DFT results

HSE06 with spin-orbit coupling where it matters, at 300 K gives F13H8K6Mg7Na (Cm, monoclinic) a valence-band DOS effective mass m_d* from HSE06 of 2.30 m₀.
DFT-HSE06 gives B2MgO6Zr (R-3, rhombohedral) a calculated lowest direct bandgap of 6.17 eV and a calculated band-gap energy (incl. SOC) of 6.07 eV.
r²SCAN+rVV10 gives Ge2N7Ti4 (P-3m1, trigonal) a calculated bandgap of 0.00 eV.
r²SCAN's bands fitted to HSE06's (with spin-orbit coupling) predicts that AgGaSTe (Cc, monoclinic) (temperature: 900, bands: hse06, carriers: electrons, doping: 19) has a SOC-included HSE06 gap of the input bands of 1.53 eV.
r²SCAN+U+rVV10 gives F2OV (Cmcm, orthorhombic) a net magnetization of 0.00 μB/atom.
DFT-r2SCAN predicts that CsRb5BaSi8O20 (Pm) has a shear modulus of elasticity of 22 GPa and an elastic modulus of 56 GPa.
r²SCAN+rVV10 gives the (20-21) SnTe surface (P63mc, hexagonal) a surface formation energy of 0.41 J m⁻².
a model fitted to full electron-phonon transport (PBEsol, on bands fitted to HSE06's, with spin-orbit coupling) gives AuBaSbSr (P4/nmm, tetragonal) (carriers: holes) an optimised power factor S²σ for hole doping (directional mean, model calibrated on full matrix elements) of 23 μW/(cm K²).
r²SCAN+rVV10 gives the (10-14) As2K2Na2Zn surface (R-3m, rhombohedral) (remark: perhaps lowered by a distortion) a surface formation energy of 0.35 J m⁻².
Boltzmann equation in PET-MAD, on a structure that the potential relaxed and DFT didn't gives GeO5Y2 (Pnma, orthorhombic) (temperature: 300) an off-diagonal share of the lattice thermal conductivity at 300 K in an MLIP-based BTE calculation of 7.35 %, a four-phonon scattering rate normalized to the total rate for heat-carrying phonons at 300 K (BTE with MLP force constants) of 2.7 %, a phonon mean free path at 50% cumulative lattice thermal conductivity at 300 K (BTE, machine-learning potential) of 64.9 nm, a κ_L along a at 300 K (MLIP, BTE) of 5.74 W/mK, a b-axis lattice thermal conductivity at 300 K (machine-learned interatomic potential, phonon BTE) of 10.71 W/mK and a c-axis κ_lat at 300 K from Boltzmann transport with a machine-learned force field of 6.14 W/mK.
r²SCAN, from the optical spectrum predicts that C3Cr2U2 (C2/m, monoclinic) has an intraband plasma energy ħω_p of 1.83 eV.
DFT-HSE06 predicts that chalcopyrite As2SiZn has a calculated bandgap of 1.77 eV. As measured, As2SiZn (I-42d) has a band gap of 1.7 eV.
r²SCAN+rVV10 predicts that Al2Be2O7Sr2 (R-3m, rhombohedral) has an E_f of -3.12 eV atom⁻¹.
r²SCAN+rVV10 predicts that As4CdGa2Sn (I-42m, tetragonal) has a net magnetization of 0.00 μB/atom.
DFT-r2SCAN predicts that La8NiRh5 (I-4, tetragonal) has an E_f of -0.66 eV atom⁻¹.
DFT-r2SCAN predicts that ordered CsI0.5Cl2.5 (P21/m, monoclinic) has a shear modulus of elasticity of 4 GPa and an elastic modulus of 10 GPa.